Computed values

| compound | space group | system | theory | remark | result | measured |
|---|---|---|---|---|---|---|
| Ga4AlInN6 | R3 | - | r²SCAN+rVV10 | - | hole mass (harmonic mean over directions) 0.466 m_e | - |
| ZnO₂ | Fm3̄m, no. 225 | - | LDA | - | density of states within about 0.2 eV of the Fermi level 1.224 states/eV per atom; mean Fermi velocity 2.881 10⁵ m/s | - |
| Nb₅Ni₂ | I4/mmm, no. 139 | - | LDA | - | density of states within about 0.2 eV of the Fermi level 1.043 states/eV per atom | - |
| Cs₂InBiBr₆ | Fm3̄m, no. 225 | biaxial ε∥ = +2%, (001) plane | B3LYP | - | computed band gap 2.04 eV | - |
| ScPd₆Ge₂ | P6̄2m, no. 189 | - | LDA | - | density of states within about 0.2 eV of the Fermi level 0.306 states/eV per atom | - |
| chalcopyrite AgGaSe₂ | I4̄2d, no. 122 | pressure: 1 GPa | PET-OMAD-S (machine-learned potential) | - | volume 23.9 Å³/atom | AgGaSe2 (I-42d) at ambient pressure: volume = 24.42 Å³/atom (diffraction) |
| C₇H₄I₂Se | P2₁/m, no. 11 | - | r²SCAN+D3(BJ) | - | computed band gap 0.82 eV | - |
| La₄In₅Te₁₃ | Pbam, no. 55 | - | r2SCAN | - | volume 33.8 Å³/atom | - |
| ordered LaP₀.₈Sb₀.₂ | R3̄m, no. 166 | - | revTPSS | - | computed band gap 0.00 eV | - |
| Mg4SnSiO8 | P3m1 | +2% uniaxial strain along [1-100] | HSE03 | - | computed band gap 4.49 eV | - |
| FrRb₂TaTe₄ | P4̄2c, no. 112 | P222 ordering, 33% unlike pairs | r2SCAN | - | hole mass (harmonic mean over directions) 0.996 m_e; energy relative to the I-42m order 4.974 meV/atom | - |
| UAs₂ | Pnma, no. 62 | - | LDA | - | computed band gap 0.00 eV | UAs2 (P4/nmm): band gap = 0 eV (a metal, no gap) |
| Ag₄Al₃GaTe₈ | Cm, no. 8 | uniaxial strain ε = -1.5% along [001] | r2SCAN | - | longest distance from Ag to its first shell of neighbours 2.833 Å; mean transverse strain 0.495 % | - |
| KGaBr₆ | P1, no. 1 | - | PBEsol | doubtful: two programs disagree under PBEsol | hole mass (harmonic mean over directions) 3.408 m_e | - |
| Ba₂PtNiSb₂ | P6̄m2, no. 187 | - | PBEsol | - | computed band gap 0.00 eV | - |
| Na₂PdBr₆ | R3̄, no. 148 | - | rev-vdW-DF2 | without LO-TO splitting | highest zone-center phonon 246 cm-1 | - |